crystal, space group, system, method, remark, result, expt.
hcp Fe, -, sheared by +2.4% between the [11-20] and [1-100] axes, DFT-LDA, -, computed band gap 0.00 eV, "unstrained Fe (Im-3m): band gap = 0 eV (a metal, no gap)"
orthorhombic ScAgHfSe4, "Imma, no. 74", -, vdW-DF-cx, doubtful: it includes the strain energy of another functional's geometry, formation energy per atom -1.23 eV atom⁻¹, -
tetragonal Nb2VSi2, "P4/mbm, no. 127", -, DFT (PBEsol), doubtful: two programs disagree under PBEsol, absorption index k at 589 nm 3.087, -
orthorhombic CaMnO2, "Pmmn, no. 59", pressure: 2 GPa, PBEsol+DMFT, -, largest long-lived d-shell local moment in the paramagnetic state 4.854 Bohr magnetons; maximum instantaneous local moment of a d shell 4.869 Bohr magnetons, -
tetragonal Ca2CuO2Cl2, "I4/mmm, no. 139", -, DFT (r2SCAN), -, atomic volume 16.1 A^3/atom, volume = 15.99 Å³/atom (diffraction)
tetragonal ZrTiPd2Cu2Al2, "P-4m2, no. 115", "under uniaxial strain of +2.25% in the [001] direction, other dimensions fixed", r2SCAN-L, -, "density of states N(E) averaged over approximately E_F ± 0.2 eV 0.474 states/eV per atom; total energy per atom referenced to zero strain 3.944 meV/atom; uniaxial stress (+ tensile, − compressive) 3.671 GPa", -
Ru2CoNi2Al3, R3m, +2% uniaxial strain along [1-100], DFT (r2SCAN), -, "density of states N(E) averaged over approximately E_F ± 0.2 eV 0.555 states/eV per atom; spin polarisation in the vicinity of the Fermi level -53.56 %; highest spin moment of any atom 2.185 Bohr magnetons; total energy per atom referenced to zero strain 3.701 meV/atom; uniaxial stress (+ tensile, − compressive) 4.739 GPa", -
cubic Sr2NiO4, "Fd-3m, no. 227", -, MS1, -, highest spin moment of any atom 1.629 Bohr magnetons, -
orthorhombic C6H3I3, "P2_12_12_1, no. 19", -, HSE06+D3, -, softest optical mode frequency at q = 0 (negative if unstable) 14.28 cm-1, -
orthorhombic Ba3Cu2O5, "Immm, no. 71", -, DFT (PBEsol), -, formation energy per atom -1.88 eV atom⁻¹, -
tetragonal ordered Cs1.5Rb0.5S, "P-4m2, no. 115", -, DFT (PBEsol), -, conduction-band effective mass 0.34 m_0, -
MgScAlTe4, I-4, -1% uniaxial strain along [110], DFT (r2SCAN), -, conduction-band effective mass 0.57 m_0, -